First-principles data

Task: estimate the PBE+D3 result for ordered Ge1.5Si1.5N4 (Imm2).
Answer: calculated electronic band gap 2.22 eV

Task: estimate the PBEsol result for sudburyite (PdSb) (P6_3/mmc).
Answer: volume 20.1 Å^3/atom
As measured, PdSb (P63/mmc) has a volume of 20.10 Å³/atom (diffraction).

Q: What does PBEsol+D3(BJ) give for SiC (P6_3/mmc)?
A: The volume is 8.2 Å^3/atom.
When SiC (27-layer polytype, R3m) is measured, the volume is 10.34 Å³/atom (diffraction).

Q: What does HSE06@PBE give for MgInAlO4 (Imma) (using the CdInAlO4 cell parameters)?
A: The calculated electronic band gap is 3.51 eV.